At the DFT-r2SCAN level, B2 IrGa shows a formation energy of -0.44 eV per atom. When it is measured, the formation enthalpy is -86.6 kJ/mol, or -0.4488 eV/atom (298 K, direct synthesis calorimetry). According to DFT-r2SCAN, A15 Ti3Sb has a volume of 17.9 Å³ per atom. In the lab, it shows a volume of 17.76 Å³/atom (diffraction). According to DFT-r2SCAN, Sr2TiO3(TeO3) in R3 has a density of 5.13 g/cm³, an energy above competing phases of 141 meV/atom and a cohesive energy of 5.40 eV/atom. At the r²SCAN+rVV10 level, Cs3Sn2Br7 in I4/mmm shows a lowest optical vibration of 17 cm⁻¹, a highest vibration at Γ, with the longitudinal shift of 163 cm⁻¹ and a frequency of Cs in step with its own copies of 42 cm⁻¹. According to r²SCAN+rVV10, CsNa2AsS4 in I-42m has a volume of 27.7 Å³ per atom. According to G0W0 from r²SCAN (with r²SCAN's spin-orbit coupling added), Zn3(BO3)2 in C2/c has a calculated least direct gap by G0W0 with spin-orbit coupling of 6.04 eV and a calculated excess of the least direct gap over the band gap by G0W0 with spin-orbit coupling of 0.28 eV. According to HSE06 with spin-orbit coupling, Tl4SnTe3 in I4/mcm has an inversion energy by HSE06 (negative if inverted) of 0.48 eV, a band gap by HSE06 with spin-orbit coupling of 0.09 eV and a topological band gap by HSE06 of 0.00 eV. At the the Bethe-Salpeter equation (on r²SCAN's bands) level, TaOBr3 in Immm shows a binding energy of the lowest singlet exciton by the Bethe-Salpeter equation of 0.796 eV, a height of the first bright exciton above the lowest singlet of 160 meV, a total oscillator strength of the first bright exciton of 0.84 per nm³, a best-polarised oscillator strength of the first bright exciton of 2.5 per nm³ and a height of the lowest singlet exciton above the lowest triplet of 513.9 meV. At the r²SCAN+D4 level, CdSb2S4 in C2/m shows a mean electron effective mass of 0.45 electron masses. According to r²SCAN with the coupling to phonons, Y2Sc4TlPbC2 in I4/mmm has a Sommerfeld coefficient γ in r2SCAN of 10.52 mJ/(mol K²). According to DFT-HSE06, La2MoO6 in I-42m has a calculated band gap of 5.00 eV. As measured, it has a band gap of 3.65 eV (powder, absorption edge from reflection spectrum). At the the Bethe-Salpeter equation (on r²SCAN's bands) level, K2GeBr2Cl2 in Pbam shows a binding energy of the lowest singlet exciton by the Bethe-Salpeter equation of 0.956 eV, a height of the first bright exciton above the lowest singlet of 463 meV, a separation of the lowest singlet from the first that isn't dark of 0.000 meV, a total oscillator strength of the first bright exciton of 0.16 per nm³, a best-polarised oscillator strength of the first bright exciton of 0.5 per nm³ and a height of the lowest singlet exciton above the lowest triplet of 709.2 meV. According to r²SCAN+rVV10, RbCdF3 in Pm-3m has a volume of 16.9 Å³ per atom. According to DFT-r2SCAN, YNbO4 in I4_1/amd has an electronic permittivity of 3.77, a lowest optical vibration at Γ of 87 cm⁻¹ and a highest vibration at Γ, with the longitudinal shift of 907 cm⁻¹. According to r²SCAN+rVV10, AlSI in Pca21 has a formation energy of -1.04 eV per atom. At the DFT-HSE06 level, ordered Sr0.5Ca0.5I0.5Br1.5 in Pc shows a calculated band gap of 5.01 eV. At the DFT-PBEsol level, La2LuTh in P-3m1 shows a density of 9.01 g/cm³ and a states at Fermi level of 1.46 per eV per atom. At the r²SCAN+rVV10 level, Bi4Ga2Se9 in C2/m shows a static dielectric constant of 25.5. According to DFT-r2SCAN, ZnV2O6 in Pm has a static dielectric constant of 10.0. Experiment gives ZnV2O6 (C2/m) a static permittivity of 14.6 (polycrystal, microwave dielectric measurement). According to DFT-HSE06, PbZn2PI3 in Amm2 has a calculated band gap of 1.45 eV. According to DFT-PBEsol, Au2Al6Si in P-62m has a formation energy of -0.15 eV per atom. According to r²SCAN+rVV10, Rb2SeI2Cl4 in I4/m has a mean mass of the heavier carrier of 1.53 mₑ and a ratio of the heavier carrier's mean mass to the lighter one's of 4.23. At the DFT-r2SCAN level, Eu3ErGa2 in Pmc2_1 shows a density of 7.32 g/cm³, an energy above competing phases of 25 meV/atom and a states at Fermi level of 1.33 per eV per atom. At the DFT-HSE06 level, PbICl in P-62m shows a calculated least direct gap of 3.10 eV. According to DFT-HSE06, 1T-Lu2CCl2 has a calculated band gap of 1.65 eV. According to DFT-r2SCAN, CeTcPN in P4/nmm has a largest atomic moment of 0.26 μB, a magnetisation of 0.05 T, a size of the spin polarisation at Fermi level of 10 % and a lead of parallel spins over the best other order of 7 meV per magnetic atom. According to DFT-PBEsol, MgIr8 in I4/mmm has a volume of 14.2 Å³ per atom. At the DFT-HSE06 level, chalcopyrite ZnSnP2 in I-42d shows a calculated band gap of 1.74 eV. When it is measured, the band gap is 1.66 eV. At the DFT-r2SCAN level, Sr2H2(BH4)I in R3m shows a formation energy of -0.67 eV per atom. At the r²SCAN+rVV10 level, BaSi2 in P6/mmm shows a formation energy of -0.43 eV per atom. In experiments on BaSi2 (Pnma), the formation enthalpy is -140 kJ/mol (powder, Knudsen effusion vapour pressures). According to r²SCAN+rVV10, cubic perovskite CsPbBr3 has a change of the mean refractive index with pressure of 46.34 10⁻³ per GPa, a largest stress-optic coefficient of 68.24 per TPa and a largest acousto-optic figure of merit for longitudinal sound of 101.4 10⁻¹⁵ s³/kg. According to DFT-r2SCAN, LiIr2Sn in Fm-3m has a volume of 14.7 Å³ per atom.